cubic Mn4Rh4Ir3RuSi4 (P-43m, No. 215) by hybrid DFT (HSE06) (remark: doubtful: it includes the strain energy of another functional's geometry) → E_form -0.80 eV atom⁻¹
rhombohedral Sc2NiVO6 (R3, No. 146) by DFT (r2SCAN) → E_form -2.91 eV atom⁻¹
CsCl-type yttrium monoarsenide by PET-OMat-S (machine-learned potential) → E_form -1.06 eV atom⁻¹ [experiment: YAs (Fm-3m): formation enthalpy = -324 kJ/mol (298 K, thermochemical tables)]
tetragonal CdTiN2 (I-42d, No. 122) by MS1 → E_form -0.67 eV atom⁻¹